Within TM, MoNi2Si2 (I4/mmm, tetragonal) is found to have a formation energy per atom of -0.47 eV atom⁻¹.
Within WC, Sc5MnPd4 (P4/mmm) (spins ferromagnetic) (remark: doubtful: it includes the strain energy of another functional's geometry) is found to have a formation energy per atom of -0.71 eV atom⁻¹.
Cu2RhCo4Ni (P4/mmm, tetragonal) was studied in HLE17, where its net magnetic moment μ equals 1.04 μ_B/atom.
B6NP4As (P3m1, trigonal) (pressure: 5 GPa) was studied in DFT-HSE06, where its volumetric strain equals -2.584 %.
calcium carbide (CaC2) (I4/mmm, tetragonal) (+3% isotropic strain within the (001) plane) was studied in optB88-vdW, where its V/N equals 16.7 Å^3/atom. When unstrained CaC2 (P-1) is measured, the volume is 16.32 Å³/atom (diffraction).
Within PET-OMat-S (machine-learned potential), Ta2Hf3CrN6 (C2/m, monoclinic) is found to have an incompressibility of 259 GPa.
TiAgPtAl (I-4m2, tetragonal) was studied in DFT-PBEsol, where its incompressibility equals 170 GPa.
Within EAM (force field), CoPdNi4 (C2/m, monoclinic) (remark: without LO-TO splitting) is found to have a maximum zone-center phonon frequency (no LO-TO splitting) of 296 cm-1.
TaV2Mo3 (I4/mmm, tetragonal) was studied in optB88-vdW, where its density of states within about 0.4 eV of the Fermi energy equals 0.787 states/eV per atom.
HfTiS3Se (Cm) was studied in evGW@r2SCAN, where its computed Eg equals 1.44 eV.
Within DFT-PBEsol, GaBAs2 (R3m, rhombohedral) is found to have a V/N of 18.0 Å^3/atom.
Fe5Sn2Si (Cmmm, orthorhombic) (+3% [010] uniaxial strain, lateral dimensions fixed) was studied in DFT-r2SCAN (remark: not the ground state; doubtful: it relaxed to a cell whose proportions differ from the given one's by over 8%), where its density of states within about 0.4 eV of the Fermi energy equals 0.724 states/eV per atom, its spin polarisation near the Fermi level equals -33.89 %, its largest local magnetic moment (spin contribution) equals 2.901 μB, its ΔE vs. the undeformed cell equals 5.106 meV per atom and its σ (uniaxial, tension positive) equals 3.593 GPa.